At the DFT-PBEsol level, RuCoNi in C2/m, monoclinic (uniaxial [010] strain of +3%, laterally clamped) shows a density of states within about 0.2 eV of the Fermi energy of 1.437 states/eV per atom, a spin polarization around the Fermi energy of -16.84 %, a largest atomic spin magnetic moment of 1.428 Bohr magnetons, an E_strain of 12.32 meV/atom and a tension-positive uniaxial stress of 10.99 GPa.
At the DFT (LDA) level, Hf2ZrC3 in P2/m, monoclinic shows a density of states within about 0.4 eV of the Fermi energy of 0.148 states/eV per atom.
According to PET-OMAD-S (machine-learned potential), alpha-GaPO4 in P3121 has a cell volume per atom of 13 Å³ per atom. As measured, it has a volume of 12.60 Å³/atom (173 K, diffraction).
At the PET-MAD-S 1.6 (machine-learned potential) level, PbMgSeTe in R3m, rhombohedral shows a single-crystal elastic constant C44 of 26.66 GPa, a Poisson's ratio (Hill) of 0.280, an aggregate compressional wave velocity V_P of 3.457 km/s, a shear sound speed (polycrystalline) of 1.911 km/s and a θ_D from elastic constants of 209.4 K.
According to WC, rock-salt HgTe in Fm-3m has a density of states within about 0.2 eV of the Fermi energy of 0.608 states/eV per atom and a mean Fermi speed of 8.057 10⁵ m/s.
According to PBEsol+U, Ba2ZrTiO6 in P4mm (-3.6% biaxial strain in the (001) plane, other dimensions held) (remark: doubtful) has an electron effective mass of 0.71 m₀.
At the DFT-PBE level, FePt2Ni in P4/mmm (at 4.5 GPa) shows a c-axis Drude plasma frequency of 5.716 eV, a ρ × λ (directional average) of 8.193 10⁻¹⁶ Ω m², a basal-plane resistivity scaling figure of merit (ρ_0λ) of 7.899 10⁻¹⁶ Ω m² and a ρ_0λ along c of 8.853 10⁻¹⁶ Ω m².
According to PBEsol+D3(BJ), Au3Cu in Pm-3m, cubic (biaxially strained by +1% in the (001) plane) has a mean Fermi speed of 9.049 10⁵ m/s, an E_strain of 0.951 meV/atom and a mean in-plane stress (negative in compression) of 1.147 GPa.
According to vdW-DF, Li2BiNbO6 in R-3, rhombohedral has a cell volume per atom of 12 Å³ per atom.
At the AM05 level, Na2PF in P3, trigonal (uniaxially strained by +1.5% along [0001]) shows a computed energy gap of 0.0 eV.
At the DFT (r2SCAN) level, VTaNbC3 in Cm, monoclinic shows a density ρ of 9.541 g/cm^3 and a mean distance to the closest neighbouring atom of 2.168 Å.
At the DFT (r2SCAN) level, ordered Si0.5Ge2.5N4 in Cc, monoclinic (biaxially strained by -0.8% in the (001) plane) (remark: doubtful) shows a m_h* (harmonic average over directions) of 1.567 m₀.
According to vdW-DF, NbWN2Br2 in Cm, monoclinic has a density of states within about 0.2 eV of the Fermi energy of 0.324 states/eV per atom.
At the DFT-PBE level, lithium metaniobate in C2/m, monoclinic (uniaxially strained by -0.8% along [100]) shows a m_h* (harmonic average over directions) of 1.471 m₀.
According to rev-vdW-DF2, ZrSnTe4 in P3m1, trigonal has a density ρ of 6.298 g/cm^3, a mean distance to the closest neighbouring atom of 2.938 Å, an a of 4.039 Å, a lattice parameter c of 13.44 Å and a mean bond length between the Zr site and its 6 nearest neighbours of 2.922 Å.
According to WC, WPb2 in P6422 has a computed energy gap of 0.0 eV.
According to PBE+D3(BJ), Sn4ZrSe9Te in P3m1, trigonal (remark: doubtful) has a lattice parameter c of 30.45 Å.
At the rev-vdW-DF2 level, PbIn2S2Te2 in R3m, rhombohedral shows a density ρ of 6.435 g/cm^3, a mean distance to the closest neighbouring atom of 2.828 Å, an a of 3.883 Å, a lattice parameter c of 44.84 Å and an average distance from the In site to its first coordination shell of 2.908 Å.
At the LAK level, rubidium nickel trifluoride in Pm-3m, cubic shows an electron effective mass of 2.41 m₀.
According to DFT (r2SCAN), SnAs2Se4 in I-4m2, tetragonal has a cell volume per atom of 24 Å³ per atom.
At the MACE-MPA-0+D3(BJ) (machine-learned potential) level, HfSnGe2O8 in Cmm2, orthorhombic shows a frequency of the lowest Γ-point optical mode (negative values denote imaginary frequencies) of 108.0 cm^-1.
At the PBEsol0 level, AuCuCl2 in P3m1 shows a computed energy gap of 1.6 eV.
At the PBE0@PBE level, InB2N3 in Cmc2_1, orthorhombic (biaxially strained by -1.5% in the (100) plane) shows a computed min. direct gap of 3.207 eV.
According to PET-OMAD-S (machine-learned potential), magnesium germanium nitride in R3m, rhombohedral has a formation energy per atom of -0.5 eV atom⁻¹.